Computed values

With DFT (PBEsol), we obtain for Ta₂WCo intermetallic in Fm3̄m a density of states within about 0.2 eV of the Fermi level of 0.714 states/eV per atom, a mean Fermi velocity of 3.518 10⁵ m/s, a spin polarisation near the Fermi level of 33.05 %, a shear modulus (Hill average) of 99.21 GPa, a Young's modulus (Hill average) of 261.6 GPa and an elastic constant C11 of 369.6 GPa.

With r2SCAN-L, we obtain for CoPt intermetallic in Pmma a density of states within about 0.2 eV of the Fermi level of 0.976 states/eV per atom, a mean Fermi velocity of 3.168 10⁵ m/s, a spin polarisation near the Fermi level of -66.44 % and a largest spin moment on one atom of 2.015 μB. Experimentally, CoPt (P4/mmm) has an ordered moment of 1.7 μB (for Co, on a powder).